Computed values

Calculations on the CdZn3S4 (11-20) surface (P3m1, no. 156) (film 9.8 angstroms in thickness) with HSE06@PBE yield a calculated minimum direct energy gap of 3.191 eV. Measurements on Cd0.25Zn0.75S (alloy, P63mc) find a band gap of 3.2 eV (film, optical absorption). Calculations on the Ga2S2Se (1 0 0) surface (Imm2, no. 44) (film 5.6 angstroms in thickness) with HSE06@PBE yield a calculated minimum direct energy gap of 2.745 eV. Calculations on the Ge3Si (10-10) surface (P63mc, no. 186) (13.6 Å slab, dangling bonds saturated with H) with HSE06@PBE yield a calculated minimum direct energy gap of 1.337 eV. Calculations on the HfZrO4 (0 1 0) surface (Pc, no. 7) (film 5.0 angstroms in thickness) with GGA-PBEsol yield a calculated minimum direct energy gap of 3.559 eV. Calculations on hexagonal ZnTe (P63mc, no. 186) with HSE06@PBE yield a calculated minimum direct energy gap of 2.423 eV. When ZnTe (P63mc) is measured, the band gap is 2.3 eV (nanostructure, micro-photoluminescence of single nanowires at room temperature). Calculations on GaBAsSb (R3m, no. 160) with HSE06@PBE yield a calculated minimum direct energy gap of 1.480 eV. With r²SCAN, we obtain for the Ge2SiC (11-20) surface (P3m1, no. 156) (film 3.5 angstroms in thickness) a calculated minimum direct energy gap of 0.176 eV. With HSE06@PBE, we obtain for the SnGeO4 (0 0 1) surface (I41/a, no. 88) (film 5.5 angstroms in thickness) a calculated minimum direct energy gap of 2.844 eV. With WC, we obtain for the Sc2GaN3 (0 1 0) surface (Immm, no. 71) (film 6.7 angstroms in thickness) a calculated minimum direct energy gap of 1.041 eV. Calculations on the 2H-CuAlO2 (11-20) surface (film 7.1 angstroms in thickness) with GGA-PBEsol yield a calculated minimum direct energy gap of 1.547 eV. Calculations on the (100) surface of Ge4Si (C2/m) (5.7 Å film, hydrogen-capped) with LDA (remark: doubtful: the cell's symmetry or starting geometry may have kept it from a lower structure) yield a calculated minimum direct energy gap of 1.609 eV. In the lab, Si0.2Ge0.8 (hexagonal (lonsdaleite, 2H) random alloy, P63/mmc) shows a band gap of 0.57 eV (nanostructure, 4 K, photoluminescence). With WC, we obtain for the LiCuClBr (11-20) surface (P3m1, no. 156) (film 7.8 angstroms in thickness) a calculated minimum direct energy gap of 2.215 eV. With PBE0@PBE, we obtain for the AgAlSSe (0 1 0) surface (Cc, no. 9) (film 12.5 angstroms in thickness) a calculated minimum direct energy gap of 3.522 eV. With GLLB-SC, we obtain for a 2D slab of 3R-MoS2 (R3m, no. 160) (1 layer thick) a calculated minimum direct energy gap of 2.423 eV. Calculations on BiSbS3 (C2/m, no. 12) with LDA yield a calculated minimum direct energy gap of 0.217 eV. With GGA-PBE, we obtain for a film with its surfaces parallel to the (110) planes of BSb (approx. thickness 8 Å, N instead of the outermost Sb) (remark: doubtful: the gap is so narrow that the bands may be crossed or inverted) a calculated minimum direct energy gap of 0.060 eV. Calculations on the GaAl4P5 (1 0 0) surface (I-4m2, no. 119) (film 7.8 angstroms in thickness) with BLYP+D3 yield a calculated minimum direct energy gap of 1.850 eV. Calculations on the Al5P3As2 (11-20) surface (R3m, no. 160) (film 5.9 angstroms in thickness) with r²SCAN yield a calculated minimum direct energy gap of 0.601 eV. With HSE06@PBE, we obtain for the β-GaN (1 1 0) surface (film 14.6 angstroms in thickness) a calculated minimum direct energy gap of 2.825 eV. When bulk GaN (cubic, F-43m) is measured, the band gap is 3.3 eV. With HSE03, we obtain for the (100) surface of SrSnN2 (P4/nmm) (6.0 Å film) a calculated minimum direct energy gap of 0.260 eV. Calculations on the InAlO3 (11-20) surface (R3m, no. 160) (film 9.7 angstroms in thickness) with HSE06@PBE yield a calculated minimum direct energy gap of 3.015 eV. With LDA, we obtain for the Cd2SeTe (11-20) surface (P3m1, no. 156) (film 4.4 angstroms in thickness) a calculated minimum direct energy gap of 2.373 eV. Calculations on the CsSbF6 (11-20) surface (R-3, no. 148) (film 3.8 angstroms in thickness) with r2SCAN+D3(BJ) yield a calculated minimum direct energy gap of 6.543 eV. Calculations on a 2D slab of α-As2Te3 (C2/m, no. 12) (2L) with HSE06@PBE yield a calculated minimum direct energy gap of 0.970 eV. Experiment gives bulk As2Te3 (monoclinic, C2/m) a band gap of 1.0 eV (0 K).